Computed values

According to MS1, SnGe3Se3Te (Pm, No. 6) has a mh* (harmonic average over directions) of 0.380 m_e.

According to DFT (r2SCAN), Rh5Ni (P4/mmm, No. 123) has an enthalpy of formation of 0.03 eV/atom.

According to r²SCANh, NiO (R-3m, No. 166) (remark: doubtful: the step to a band edge, which was taken from another method's bands, may not hold here) has a calculated bandgap of 3.88 eV. In the lab, NiO (R-3m) shows a band gap of 3.5 eV (4 K, optical reflectivity).

At the hybrid DFT (HSE06) level, Cs2PbClI5 (I4mm, No. 107) (remark: doubtful) shows a calculated bandgap of 0.39 eV.

According to DFT (r2SCAN), RbKAs2F8 (C2, No. 5) has a VRH shear modulus G of 5.29 GPa, a VRH-averaged elastic modulus E of 14.50 GPa, a maximum zone-centre vibrational frequency of the computational cell of 649.2 cm⁻¹, a ΔE_mix vs. C2 KAsF4 and C2 RbAsF4 of 0.495 meV atom⁻¹, a polycrystalline Poisson's ratio ν (Hill average) of 0.371 and a longitudinal wave velocity of the polycrystalline aggregate of 2.793 km/s.

According to DFT (PBEsol), SrLaAgCu (F-43m, No. 216) has an electrical resistivity at 300 K of 28.0 micro-ohm cm.

At the hybrid DFT (HSE06) level, NbWTiC3 (P3m1) shows an elastic stiffness coefficient c33 of 340.5 GPa, an elastic stiffness coefficient c44 of 71.84 GPa, a polycrystalline Poisson's ratio ν (Hill average) of 0.356, a longitudinal wave velocity of the polycrystalline aggregate of 6.496 km/s, a vt (polycrystal) of 3.073 km/s and a Debye temperature from elastic constants of 436.5 K.

At the r²SCAN-L level, Mg2GeO4 (Fd-3m, No. 227) shows a volume per atom of 10.0 A^3/atom. Measurements on Mg2GeO4 (Fd-3m) find a volume of 10.01 Å³/atom (diffraction).

At the DFT (PBEsol) level, MgAgGaTe3 (Cm, No. 8) (remark: doubtful: the gap is so narrow that the bands may be inverted) shows an electron effective mass of 0.07 m_e.

According to DFT-LDA, KPt2Se3 (R-3m, No. 166) has a volume per atom of 24.1 A^3/atom.

According to HISS, Sn3Si2 (I41/amd) (remark: doubtful) has a calculated direct band gap of 0.513 eV.

At the hybrid DFT (HSE06) level, half-Heusler TaPtGa (uniaxially strained by -2% along [110]) shows a calculated direct band gap of 1.372 eV.

At the PET-OMat-S+D3(BJ) (machine-learned potential) level, LiCuGa2Se2S2 (C2) (+1.2% biaxial strain in the (010) plane) shows an energy difference ΔE with respect to the unstrained lattice of 1.143 meV atom⁻¹ and a half-trace of the in-plane stress tensor (compression negative) of 0.762 GPa.

At the DFT (r2SCAN) level, PdNiCuGa (I-4m2) shows a ρ0λ within the basal plane of 13.39 10⁻¹⁶ Ω m² and a product of resistivity and electron mean free path along the c direction of 6.474 10⁻¹⁶ Ω m².

At the B3PW91 level, BSi2As (I-42d, No. 122) (+1.5% equibiaxial strain in (001)) shows a calculated bandgap of 1.08 eV.

At the HISS+SOC level, Zr3ZnN (Pm-3m, No. 221) shows a calculated bandgap of 0.00 eV.

At the r²SCAN-L level, BaAg2Sn2 (I4/mmm, No. 139) shows an electronic density of states near the Fermi level (within about 0.2 eV) of 0.376 states/eV per atom.

At the HISS level, ZnSiN2 (I-42d) (+1% biaxial strain in the (110) plane) shows a volume per atom of 10.2 A^3/atom.

At the DFT (r2SCAN) level, HfRuCuSi2 (I-4m2, No. 119) (+2.25% equibiaxial strain in (001)) shows a unit cell dimension a of 3.829 Å, a c of 10.12 Å, a mass density of 8.934 g/cm^3, a mean nearest-neighbor separation of 2.448 Å, a shortest Hf–neighbor distance in the first coordination shell of 2.939 Å and a maximum distance from Hf to its first-shell neighbors of 3.173 Å.

At the DFT (PBEsol) level, BiGaO3 (Cm) (at 9 GPa) (remark: doubtful: two programs disagree under PBEsol) shows a total (electronic + ionic) dielectric constant of 143.1.

At the hybrid DFT (HSE06) level, AgBiOSe (P4/nmm, No. 129) (-3% equibiaxial strain in (110)) shows a calculated bandgap of 1.00 eV. In experiments on unstrained AgBiOSe (P4/nmm), the band gap is 0.95 eV (powder, diffuse reflectance).

According to DFT (r2SCAN), Na2ZnSiSe4 (I-42m, No. 121) has a mass density of 4.158 g/cm^3, a mean nearest-neighbor separation of 2.536 Å, a unit cell dimension a of 7.569 Å, a c of 6.348 Å and an average Zn-site bond length (4 nearest neighbors) of 2.494 Å.

At the DFT (r2SCAN) level, Zr3O (R-3c) (on the lattice of Zr3N) shows a calculated bandgap of 0.00 eV.

According to hybrid DFT (HSE06), ScHf3O2S2 (P3m1) (on the lattice of ScHf3C2S2) has an electronic density of states near the Fermi level (within about 0.2 eV) of 0.477 states/eV per atom.